{"formula": "Sr2Cu2O5", "sg": "Pbam", "case": "-1% uniaxial strain along [001]", "xc": "r2SCAN+D3(BJ)", "calculated band gap [eV]": 0.00}
{"formula": "CdSiP2", "sg": "I-42d", "case": "-2.4% uniaxial strain along [110], other dimensions held", "xc": "hybrid DFT (HSE06)", "calculated band gap [eV]": 1.99, "expt.": "unstrained CdSiP2 (chalcopyrite, I-42d): band gap = 2.15 eV"}
{"formula": "Nb6MnMg", "sg": "Pm-3", "case": "-2.4% uniaxial deformation along [111]", "xc": "OFR2", "remark": "doubtful: the average over energy may be far from the value at the Fermi level itself, and can even change the other way", "density of states within about 0.2 eV of the Fermi level [states/eV per atom]": 0.738}
{"formula": "KNbSe3", "sg": "Pm-3m", "xc": "DFT (r2SCAN)", "density [g/cm³]": 4.627, "mean distance to the nearest neighbour [Å]": 2.759, "lattice constant a [Å]": 5.097, "mean distance from the Se site to its 2 nearest neighbours [Å]": 2.548}
{"formula": "Ca3Ag2AsP3", "sg": "Cm", "xc": "DFT-LDA", "density of states within about 0.2 eV of the Fermi level [states/eV per atom]": 0.433}
{"formula": "PbTaNO2", "sg": "Imma", "xc": "DFT (PBEsol)", "volume [Å³/atom]": 13.3}
{"formula": "scandium oxide", "sg": "C2/m", "case": "sheared by +2.4% between the [001] and [010] axes", "xc": "SOGGA11", "remark": "doubtful", "mean electron effective mass [m_e]": 3.03}
{"formula": "In3Se", "sg": "Imm2", "xc": "PBEsol+SOC", "calculated band gap [eV]": 0.00}
{"formula": "Ca3SiO", "sg": "Imma", "case": "-1.5% equibiaxial strain in (010)", "xc": "DFT-LDA", "calculated band gap [eV]": 0.00, "expt.": "unstrained Ca3SiO (Imma): band gap = 0.87 eV (powder, diffuse reflectance)"}
{"formula": "CH4N2S", "sg": "P21/c", "case": "at 8 GPa", "xc": "DFT-LDA", "hole mass (harmonic mean over directions) [m_e]": 1.475}
{"formula": "HfSnSe2Te2", "sg": "Pm", "xc": "r2SCAN+D3(BJ)", "shortest distance from Se to its first shell of neighbours [Å]": 2.587, "longest distance from Se to its first shell of neighbours [Å]": 2.885}
{"formula": "KNaPH", "sg": "P3m1", "xc": "DFT (PBEsol)", "lowest optical phonon at the zone centre (negative if imaginary) [cm⁻¹]": 79.78}
{"formula": "tetragonal calcium titanate perovskite", "case": "uniaxial [110] strain of +1.5%, laterally clamped", "xc": "DFT (r2SCAN)", "calculated smallest direct gap [eV]": 2.682, "expt.": "unstrained CaTiO3 (orthorhombic perovskite, Pnma): smallest direct gap = 3.5 eV (Gamma-Gamma, approximate)"}
{"formula": "CdPbHg6Se8", "sg": "Pm", "xc": "LDA (VWN)", "calculated band gap [eV]": 0.00}
{"formula": "CsTaSb2O8", "sg": "C2/m", "xc": "LAK", "onset of strong absorption (10 per μm) [eV]": 4.301, "reflectance at 589 nm [%]": 9.248, "refractive index at 589 nm": 1.874, "extinction coefficient at 589 nm": 0.000, "refractive index at 193 nm": 1.851, "extinction coefficient at 193 nm": 0.769}
{"formula": "B6PBi3Sb2", "sg": "P3m1", "case": "+0.8% uniaxial deformation along [1-100]", "xc": "SevenNet-0 (machine-learned potential)", "volume [Å³/atom]": 18.8}